| formula | space group | system | method | remark | result | measured |
|---|---|---|---|---|---|---|
| AlO6ScY2 | R3 | - | DFT-PBE | - | mass density 4.648 g cm⁻³; mean nearest-neighbour (NN) spacing 2.032 angstrom; unit-cell edge length a 5.427 angstrom; unit cell dimension c 14.53 angstrom; mean distance between the yttrium site and the 6 closest atoms 2.295 angstrom | - |
| InGa2BAs4 | P3m1 | - | DFT-r2SCAN | - | mass density 5.366 g cm⁻³; mean nearest-neighbour (NN) spacing 2.343 angstrom; unit-cell edge length a 3.920 angstrom; unit cell dimension c 13.13 angstrom; average first-shell bond length around the As site 2.400 angstrom | - |
| Co9NbTiW | P4mm | - | DFT-PBE | - | mass density 10.16 g cm⁻³; mean nearest-neighbour (NN) spacing 2.522 angstrom; unit-cell edge length a 3.600 angstrom; unit cell dimension c 10.78 angstrom; mean distance between the tungsten site and the 12 closest atoms 2.529 angstrom | - |
| N2NbZr | I4_1/amd | - | DFT (LDA) | - | mass density 8.040 g cm⁻³; mean nearest-neighbour (NN) spacing 2.207 angstrom; unit-cell edge length a 4.445 angstrom; unit cell dimension c 8.868 angstrom; shortest interatomic distance involving Nb 2.201 angstrom | - |
| As2SrZn2 | P-3m1 | - | DFT-PBEsol | - | mass density 5.597 g cm⁻³; mean nearest-neighbour (NN) spacing 2.639 angstrom; unit-cell edge length a 4.186 angstrom; unit cell dimension c 7.200 angstrom; mean distance between the zinc site and the 4 closest atoms 2.537 angstrom | a = 4.223, c = 7.268 Å (powder X-ray diffraction) |
| NaLiSbNbS6 | R3 | - | DFT-PBE | - | mass density 2.850 g cm⁻³; mean nearest-neighbour (NN) spacing 2.486 angstrom; unit-cell edge length a 6.367 angstrom; unit cell dimension c 21.76 angstrom; mean distance between the antimony site and the 3 closest atoms 2.469 angstrom | - |
| Fe3Li3O8Pt | R-3m | - | DFT-r2SCAN | not the ground state | mass density 5.718 g cm⁻³; mean nearest-neighbour (NN) spacing 2.057 angstrom; unit-cell edge length a 5.954 angstrom; unit cell dimension c 14.51 angstrom; mean distance between the platinum site and the 6 closest atoms 2.021 angstrom | - |
| AlN2P | P3m1 | - | rev-vdW-DF2 | - | mass density 2.849 g cm⁻³; mean nearest-neighbour (NN) spacing 1.826 angstrom; unit-cell edge length a 3.060 angstrom; unit cell dimension c 18.54 angstrom; average first-shell bond length around the P site 1.935 angstrom | - |
| rock-salt TiN | Fm-3m | +1.5% biaxial strain in the (110) plane | DFT (LDA) | - | mass density 5.526 g cm⁻³; mean nearest-neighbour (NN) spacing 2.095 angstrom; shortest N nearest-neighbour distance 2.095 angstrom; first-shell N bond distance (max.) 2.120 angstrom; strain component in the direction normal to (110) -0.901 % | unstrained TiN (Fm-3m): density = 5.43 g/cm³ (theoretical (fully dense) value) |
| InN4Ti3 | Pm-3m | - | DFT-PBEsol | - | mass density 6.416 g cm⁻³; mean nearest-neighbour (NN) spacing 2.167 angstrom; unit-cell edge length a 4.334 angstrom; mean distance between the titanium site and the 6 closest atoms 2.167 angstrom | - |
| C2GePb3 | P3m1 | - | DFT-r2SCAN | - | mass density 8.639 g cm⁻³; mean nearest-neighbour (NN) spacing 2.419 angstrom; unit-cell edge length a 3.769 angstrom; unit cell dimension c 22.44 angstrom; average first-shell bond length around the Pb site 2.458 angstrom | - |
| Sn3N2P2 | P21/m | - | DFT-PBEsol | - | mass density 4.956 g cm⁻³; mean nearest-neighbour (NN) spacing 2.184 angstrom; unit-cell edge length a 8.904 angstrom; lattice parameter b 3.902 angstrom; unit cell dimension c 9.483 angstrom; β angle of the conventional unit cell 114.9 ° | - |
| marcasite-type CoSe2 | - | - | DFT-PBE | - | mass density 6.949 g cm⁻³; mean nearest-neighbour (NN) spacing 2.398 angstrom; unit-cell edge length a 4.889 angstrom; lattice parameter b 5.821 angstrom; unit cell dimension c 3.641 angstrom; mean distance between the cobalt site and the 6 closest atoms 2.405 angstrom | density = 7.22 g/cm³ (hastite, calculated from X-ray cell) |
| zincblende AsIn | F-43m | -2% [001] uniaxial strain | DFT-PBEsol | - | mass density 5.617 g cm⁻³; mean nearest-neighbour (NN) spacing 2.632 angstrom; shortest As nearest-neighbour distance 2.632 angstrom; first-shell As bond distance (max.) 2.632 angstrom; ⟨ε_⊥⟩ 0.744 % | unstrained AsIn (F-43m): density = 5.655 g/cm³ (single crystal, 293 K) |
| C2HfN2Zr3 | Pmm2 | - | DFT-PBEsol | - | mass density 8.597 g cm⁻³; mean nearest-neighbour (NN) spacing 2.277 angstrom; unit-cell edge length a 3.255 angstrom; lattice parameter b 4.587 angstrom; unit cell dimension c 6.524 angstrom; mean distance between the zirconium site and the 6 closest atoms 2.309 angstrom | - |
| OsPt2 | Immm | - | DFT-PBE | - | mass density 21.30 g cm⁻³; mean nearest-neighbour (NN) spacing 2.726 angstrom; unit-cell edge length a 2.784 angstrom; lattice parameter b 3.920 angstrom; unit cell dimension c 8.289 angstrom; mean distance between the osmium site and the 12 closest atoms 2.769 angstrom | - |
| PbGeSi2N4O2 | P1 | - | DFT-PBE | - | mass density 4.896 g cm⁻³; mean nearest-neighbour (NN) spacing 1.744 angstrom; unit-cell edge length a 5.176 angstrom; lattice parameter b 5.577 angstrom; unit cell dimension c 5.586 angstrom; mean distance between the lead site and the 4 closest atoms 2.140 angstrom | - |
| GeHf2Se2Si | P-4m2 | - | DFT-PBEsol | - | mass density 9.499 g cm⁻³; mean nearest-neighbour (NN) spacing 2.685 angstrom; unit-cell edge length a 3.621 angstrom; unit cell dimension c 8.209 angstrom; mean distance between the selenium site and the 4 closest atoms 2.748 angstrom | - |
| α-Cr2O3 | - | - | DFT-PBEsol | not the ground state | mass density 5.258 g cm⁻³; mean nearest-neighbour (NN) spacing 1.958 angstrom; unit-cell edge length a 4.977 angstrom; unit cell dimension c 13.43 angstrom; mean distance between the chromium site and the 6 closest atoms 1.987 angstrom | density = 5.2 g/cm³ (hexagonal, listed as specific gravity), a = 4.93, c = 13.51 Å |
| cubic BaO3Zr | Pm-3m | under biaxial strain of -3% in the (001) plane | DFT-PBE | - | mass density 6.307 g cm⁻³; mean nearest-neighbour (NN) spacing 2.245 angstrom; shortest Ba nearest-neighbour distance 2.905 angstrom; first-shell Ba bond distance (max.) 2.978 angstrom; strain component in the direction normal to (001) 1.814 % | unstrained BaO3Zr (cubic, Pm-3m): density = 6.26 g/cm³ (theoretical density) |
| BeCdTe3Zn | P3m1 | - | DFT-PBE | - | mass density 5.377 g cm⁻³; mean nearest-neighbour (NN) spacing 2.597 angstrom; unit-cell edge length a 4.339 angstrom; unit cell dimension c 10.79 angstrom; mean distance between the beryllium site and the 4 closest atoms 2.564 angstrom | - |
| B1 SY | - | - | DFT-r2SCAN | - | mass density 4.766 g cm⁻³; mean nearest-neighbour (NN) spacing 2.762 angstrom; unit-cell edge length a 5.524 angstrom; mean distance between the sulfur site and the 6 closest atoms 2.762 angstrom | density = 4.95 g/cm³, a = 5.5 Å (NaCl structure) |
| TaSbS5 | Cmcm | - | DFT-PBEsol | - | mass density 3.209 g cm⁻³; mean nearest-neighbour (NN) spacing 2.354 angstrom; unit-cell edge length a 8.880 angstrom; lattice parameter b 11.40 angstrom; unit cell dimension c 9.463 angstrom; mean distance between the sulfur site and the 2 closest atoms 2.433 angstrom | - |
| InGaSb2 | P3m1 | - | DFT-PBE | - | mass density 5.357 g cm⁻³; mean nearest-neighbour (NN) spacing 2.742 angstrom; unit-cell edge length a 4.529 angstrom; unit cell dimension c 7.470 angstrom; mean distance between the antimony site and the 4 closest atoms 2.784 angstrom | - |
| CdLi2Sn | Fm-3m | - | DFT-PBEsol | - | mass density 5.624 g cm⁻³; mean nearest-neighbour (NN) spacing 2.864 angstrom; unit-cell edge length a 6.614 angstrom; mean distance between the tin site and the 8 closest atoms 2.864 angstrom | - |
| Cd4GeO8Si | I-4 | - | DFT-PBEsol | - | mass density 5.756 g cm⁻³; mean nearest-neighbour (NN) spacing 1.847 angstrom; unit-cell edge length a 7.584 angstrom; unit cell dimension c 6.804 angstrom; mean distance between the cadmium site and the 4 closest atoms 2.197 angstrom | - |
| AsBiGaIn | P3m1 | - | DFT (LDA) | - | mass density 6.707 g cm⁻³; mean nearest-neighbour (NN) spacing 2.554 angstrom; unit-cell edge length a 4.334 angstrom; unit cell dimension c 7.130 angstrom; mean distance between the bismuth site and the 4 closest atoms 2.730 angstrom | - |
| MoN2Ti | P-3m1 | - | DFT-r2SCAN | - | mass density 7.252 g cm⁻³; mean nearest-neighbour (NN) spacing 2.138 angstrom; unit-cell edge length a 2.863 angstrom; unit cell dimension c 5.543 angstrom; mean distance between the titanium site and the 6 closest atoms 2.118 angstrom | - |
| WS3 | P-421m | - | DFT-PBE | - | mass density 3.018 g cm⁻³; mean nearest-neighbour (NN) spacing 2.177 angstrom; unit-cell edge length a 12.71 angstrom; unit cell dimension c 3.814 angstrom; shortest interatomic distance involving W 2.129 angstrom | - |
| Fe2PSe5 | Imma | - | DFT-PBEsol | - | mass density 5.067 g cm⁻³; mean nearest-neighbour (NN) spacing 2.373 angstrom; unit-cell edge length a 6.665 angstrom; lattice parameter b 6.665 angstrom; unit cell dimension c 15.86 angstrom; average first-shell bond length around the Se site 2.454 angstrom | - |
| Ge4VW | Pmc2_1 | - | DFT-r2SCAN | - | mass density 9.435 g cm⁻³; mean nearest-neighbour (NN) spacing 2.570 angstrom; unit-cell edge length a 3.417 angstrom; lattice parameter b 8.547 angstrom; unit cell dimension c 6.332 angstrom; mean distance between the tungsten site and the 9 closest atoms 2.683 angstrom | - |
| CdTe | P6_3/mmc | - | DFT-PBE | - | mass density 6.902 g cm⁻³; mean nearest-neighbour (NN) spacing 3.068 angstrom; unit-cell edge length a 4.326 angstrom; unit cell dimension c 7.127 angstrom; mean distance between the cadmium site and the 8 closest atoms 3.192 angstrom | CdTe (cubic, F-43m): density = 5.86 g/cm³ |